* Na$_2$PdCrF$_7$ [Imma, #74]: r2SCAN maximum spin magnetic moment on a single atom 2.840 μ_B
* LiCr$_8$O$_{13}$ [R$\bar{3}$, #148]: r2SCAN magnetic moment per atom 1.04 Bohr magnetons per atom
* InAl$_3$PAs$_3$ [Pm, #6], uniaxial [001] strain of -2.4%, laterally clamped: PBEsol computed energy band gap 1.07 eV
* Hf$_2$MoWFe$_8$ [P3m1, #156]: LDA (remark: doubtful) magnetic moment per atom 0.16 Bohr magnetons per atom
* rock-salt LaS [Fm-3m]: PW91+SOC D(E) averaged from about 0.2 eV below to about 0.2 eV above E$_F$ 0.592 states/eV per atom, average band velocity magnitude at E$_F$ 6.732 10⁵ m/s
* GeSi5C6 [P3m1]: PBE minimum optical phonon frequency ω$_{min}$ at the Γ point (imaginary modes negative) 120.4 cm^-1, one-third of the trace of the high-frequency dielectric tensor 7.251, isotropically averaged refractive index n(λ → ∞) 2.693, birefringence (n$_e$ − n$_o$) 0.052
* NaAgFBr [R3m, #160]: PBEsol (remark: without LO-TO splitting) highest phonon wavenumber at q = 0 (without LO–TO splitting) 191 cm^-1
* Sr2TiSnO6 [P4/mmm], on the lattice of Ba2TiSnO6: PBE nearest-neighbor distance averaged over all atoms 2.181 Å, mean bond length between the Sr site and its 12 nearest neighbours 2.899 Å
* α-cristobalite SiO2 [P41212]: PBEsol V/N 14.7 Å³ per atom [measured: volume = 14.35 Å³/atom (diffraction)]
* Co3O4 [Fd-3m]: PBE maximum spin magnetic moment on a single atom 2.170 μ_B [measured: ordered moment = 3.26 μB (spinel, for Co, 4.2 K, Co2+ on tetrahedral A sites)]
* linzhiite (FeSi$_2$): MACE-MPA-0 (machine-learned potential) minimum optical phonon frequency ω$_{min}$ at the Γ point (imaginary modes negative) 228.8 cm^-1
* NbTaC2 [P4/mmm]: MACE-MPA-0 (machine-learned potential) (remark: without LO-TO splitting) highest phonon wavenumber at q = 0 (without LO–TO splitting) 538 cm^-1
* SbAsP$_2$ [P1, #1], +6.75% [010]/[100] shear strain: LDA computed energy band gap 0.00 eV
* MgLaYO$_4$ [I4mm, #107]: HSE06 computed minimum vertical band gap 4.338 eV
* LaAgO$_3$ [Pm$\bar{3}$m, #221], pressurized to 5 GPa: r2SCAN D(E) averaged from about 0.2 eV below to about 0.2 eV above E$_F$ 0.164 states/eV per atom
* GeSi$_5$N$_8$ [Pm, #6], ε$_{biax}$ = -3.6% in the (100) plane: PET-MAD-S 1.6 (machine-learned potential) E(ε) − E(0) 41.54 meV/atom, average in-plane stress (tensile positive) -18.08 GPa
* tetragonal BaTiO$_3$, +1.6% [001] uniaxial strain: PBE average strain perpendicular to the loading direction -0.332 %
* AgCu$_2$Al [R3m, #160]: r2SCAN computed energy band gap 0.00 eV
* AgCuHgI$_4$ [P222, #16], ε$_{biax}$ = -2% in the (001) plane: PET-MAD-S 1.6 (machine-learned potential) V/N 35.5 Å³ per atom
* fcc Ir [Fm$\bar{3}$m, #225]: PBE V/N 14.5 Å³ per atom [measured: volume = 14.15 Å³/atom (diffraction)]
* Pd [Fm-3m]: vdW-DF-cx V/N 14.7 Å³ per atom [measured: volume = 14.71 Å³/atom (diffraction)]
* SiP2O7 [P63/m], +1% biaxial strain in the (0001) plane: HSE06@PBE computed minimum vertical band gap 8.045 eV
* LaCr$_9$Si$_4$ [I4/mcm, #140]: PBE magnetic moment per atom 0.00 Bohr magnetons per atom
* SiC [P6$_3$/mmc, #194]: optB86b-vdW average electron effective mass 0.41 m₀ [measured: SiC (α, wurtzite, P63mc): electron mass = 0.6 m_e]